DFT results

At the DFT (PBEsol) level, an ultrathin sheet of HfZrSn2Se8 (-1.2% uniaxial strain in its plane, at right angles to a shortest lattice vector) shows a cell length a of 7.494 Å, a b-axis lattice constant of 13.10 Å, a mean nearest-neighbor separation of 2.675 Å, a thickness t measured between outermost atomic centres of 3.191 Å, a shortest Se–neighbor distance in the first coordination shell of 2.659 Å and a maximum distance from Se to its first-shell neighbors of 2.754 Å. According to DFT-LDA, TiGe3O6 (P4/mmm, No. 123) (remark: doubtful) has a directionally averaged hole effective mass (harmonic mean) of 0.390 m0. At the r2SCAN meta-GGA level, Ba2SbVO6 (P4/mmm) shows a net magnetization of 0.15 Bohr magnetons per atom. At the DFT (PBE) level, InAlB2As4 (R3m, No. 160) shows an average volume per atom of 19.9 Å³ per atom. At the DFT (PBE) level, ordered Mg0.75Zn0.25O (R-3m, No. 166) shows a bulk modulus K of 156 GPa. At the r2SCAN meta-GGA level, MgSc2O4 (I4/mmm) shows a directionally averaged hole effective mass (harmonic mean) of 1.080 m0. At the rSCAN level, MoN (P63/mmc) shows an electronic density of states near the Fermi level (within about 0.2 eV) of 0.368 states/eV per atom. According to DFT-LDA, PbIn4Te7 (P-3m1) (remark: doubtful: it includes the strain energy of another functional's geometry) has a formation enthalpy of -0.28 eV per atom. According to DFT (PBE), an ultrathin sheet of WNbS3Se (+0.75% uniaxial strain in its plane, at right angles to a shortest lattice vector) has a cell length a of 3.300 Å, a b-axis lattice constant of 5.780 Å, a mean nearest-neighbor separation of 2.456 Å, a thickness t measured between outermost atomic centres of 3.272 Å, a shortest Nb–neighbor distance in the first coordination shell of 2.451 Å and a maximum distance from Nb to its first-shell neighbors of 2.594 Å. According to SevenNet-0 (machine-learned potential), Ag2Li2OI2 (I4/mmm, No. 139) has an elastic constant C11 of 62.07 GPa, an elastic constant C12 of 21.49 GPa, an elastic constant C13 of 15.76 GPa, an elastic constant C33 of 31.35 GPa and an elastic constant C44 of -3.53 GPa. At the WC level, NaLaZr2O6 (Pmma, No. 51) (Pmma order with 67% unlike pairs) shows a calculated E_gap of 3.47 eV. At the PET-OMat-S (machine-learned potential) level, LaBi3 (Pm-3m, No. 221) shows an average volume per atom of 31.7 Å³ per atom. According to DFT (PBE), Li2NbAsO6 (R-3, No. 148) has a formation enthalpy of -2.03 eV per atom. At the r2SCAN meta-GGA level, TiW2NbSi4 (Pmm2, No. 25) (+2% uniaxial strain along [010], other dimensions held) shows an electronic density of states near the Fermi level (within about 0.2 eV) of 0.443 states/eV per atom, a strain energy per atom of 6.289 meV atom⁻¹ and a stress along the uniaxial loading direction (positive for tension) of 6.810 GPa. At the DFT (PBE) level, holmium diboride (P6/mmm, No. 191) (-2% biaxial strain in the (0001) plane) shows an average volume per atom of 11.5 Å³ per atom. Experiment gives unstrained HoB2 (P6/mmm) a volume of 11.85 Å³/atom (diffraction). At the HSE06 hybrid DFT level, SnSi2Ge3 (I-4m2) (+2.4% shear strain between [100] and [001]) shows a calculated E_gap of 0.62 eV. At the DFT-LDA level, ordered Sn0.5Si0.5C (P-6m2, No. 187) shows a me* of 0.30 m0. At the GW (G₀W₀@PBE) level, gamma-CuBr (F-43m) shows a calculated E_gap of 1.08 eV. Experimentally, CuBr (F-43m) has a band gap of 2.94 eV (298 K). At the DFT (PBEsol) level, cubic perovskite CaMoO3 (Pm-3m) shows an average volume per atom of 12.1 Å³ per atom. As measured, CaMoO3 (Pnma) has a volume of 11.84 Å³/atom (diffraction). According to DFT (PBE), Sc2AlGaO6 (Cm, No. 8) (-2.4% biaxial strain in the (010) plane) (remark: doubtful) has a directionally averaged hole effective mass (harmonic mean) of 1.612 m0. According to DFT (PBEsol), TiSiC2 (R3m) has a formation enthalpy of -0.09 eV per atom. According to DFT (PBE), TaNbV3Mn (R3m, No. 160) (+2% biaxial strain in the (0001) plane) has an electronic density of states near the Fermi level (within about 0.2 eV) of 0.534 states/eV per atom, a strain energy per atom of 9.662 meV atom⁻¹ and a half-trace of the in-plane stress tensor (compression negative) of 5.266 GPa. According to HSE06@PBE, Mo4SeTe7 (Pm) has a calculated E_gap of 1.08 eV. According to DFT (PBE), ordered InSb0.25P0.75 (P-43m, No. 215) (+2.4% biaxial strain in the (001) plane) has an average volume per atom of 29.6 Å³ per atom. According to DFT (PBEsol), TaVSe5 (I4mm, No. 107) has a formation enthalpy of -0.17 eV per atom. At the SevenNet-l3i5 (machine-learned potential) level, MgZn3SnO6 (R3m, No. 160) shows a shear modulus (VRH average) of 42.78 GPa, a Hill Young's modulus EH of 115.6 GPa, an elastic constant C11 of 210.8 GPa, an elastic constant C12 of 128.9 GPa, an elastic constant C13 of 94.76 GPa and an elastic constant C33 of 144.2 GPa. At the DFT-LDA level, lanthanum yttrium oxide (P-3m1, No. 164) (+1.6% biaxial strain in the (0001) plane) shows an average volume per atom of 14.4 Å³ per atom. According to PBEsol+D3(BJ), ordered Cd0.5Zn0.5Te (P-4m2, No. 115) (+1.6% uniaxial strain along [001], other dimensions held) has a directionally averaged hole effective mass (harmonic mean) of 0.179 m0, a strain energy per atom of 1.664 meV atom⁻¹ and a stress along the uniaxial loading direction (positive for tension) of 1.047 GPa. According to DFT (PBEsol), CaMgHfGe2 (Cmmm) (+1% biaxial strain in the (001) plane) has an average volume per atom of 20.5 Å³ per atom. According to r2SCAN meta-GGA, manganese selenide (R-3m, No. 166) (+2% biaxial strain in the (11-20) plane) has a net magnetization of 0.00 Bohr magnetons per atom. According to HSE06@PBE, Sr3CdPtO6 (R-3c, No. 167) (on the lattice of Sr3MgPtO6) has a calculated E_gap of 3.86 eV. According to HSE03, Sc3InGaN5 (R3m, No. 160) has a calculated lowest direct band-gap energy E_dir of 2.742 eV.